Computed values

DFT-r2SCAN gives Ruddlesden–Popper Cs2PbBr4 a magnetic moment of 0.00 μ_B/atom.
DFT-r2SCAN predicts that BaNd2CoS5 (I4/mcm) (remark: 4f levels left out) has a computed direct gap Eg^dir of 0.77 eV.
DFT-r2SCAN gives the (112) facet of NiPtGe (P4/nmm) (spin polarization neglected) a work function φ of 4.94 eV.
HSE06, with the vacuum from r2SCAN predicts that the (11-20) facet of La2GaAlO6 (R-3) (against: InP) has a HSE06 ionisation potential (IP) of 7.46 eV and an electron affinity (EA) from the HSE06 hybrid functional of 1.71 eV.
RPBE against the same mixture predicts that BaScCu8 (R3m) (compare: mixture) has a ΔE_RPBE vs. competing-phase mixture of 77 meV/atom.
PET-MAD, on structures that it relaxed and DFT didn't predicts that the (110) facet of B2 ZrRu (remark: on (110), nearest to Ru) has a MLIP activation barrier Ea for dissociation of adsorbed N2 at MLIP-optimized geometries of 1.00 eV, an ETS for N2 dissociation (relaxed and evaluated with an ML potential) of -0.52 eV and a dissociative adsorption energy of N2 with fragments on neighboring sites, relaxed and evaluated with a machine-learned potential of -1.05 eV.
r2SCAN+rVV10 predicts that Sr2MgMoO6 (I4/m) has a ΔEf of -2.96 eV per atom.
DFT-r2SCAN predicts that Pb (Fm-3m) has a cell volume per atom of 31.2 A^3/atom. Experimentally, it has a volume of 30.32 Å³/atom (diffraction).
r2SCAN, against HSE06's band edges predicts that Ti on Ta's site in Hg2Ta2O7 (Fd-3m) has a donor CTL below the CB minimum of 1.05 eV, an acceptor transition level relative to the valence band maximum of 1.04 eV and a depth of the deepest CTL from the closest band edge of 1.04 eV.
DFT-PBEsol gives LaCuSnSb (P4/nmm) a ΔEf of -0.63 eV per atom.
DFT-r2SCAN gives Sr2PdAs2 (Immm) a magnetic moment of 0.00 μ_B/atom.
DFT-HSE06 predicts that LiAlAs2O7 (C2) has a computed Eg of 5.58 eV.
DFT-HSE06 predicts that lutetium thiophosphate (LuPS4) (P-1) has a computed direct gap Eg^dir of 3.19 eV.
DFT-r2SCAN gives Be5CN2 (I-4m2) a ΔEf of -0.76 eV per atom.
HSE (33% exact exchange) defect energies in mass action predicts that GaP (dopant: Zn, doping density: 10^19.85/cm³, growth: 1000 °C at anion share 0.72) has a log10 of the hole concentration in cm⁻³ of 19.66 and a dopant supersaturation of 0.174 eV.
DFT-r2SCAN predicts that Ni4Si8H (Amm2) (spin polarization neglected) has a D_calc of 4.69 g cm⁻³, an E_coh of 4.66 eV per atom and a density of states at the Fermi level of 0.311 per eV per atom.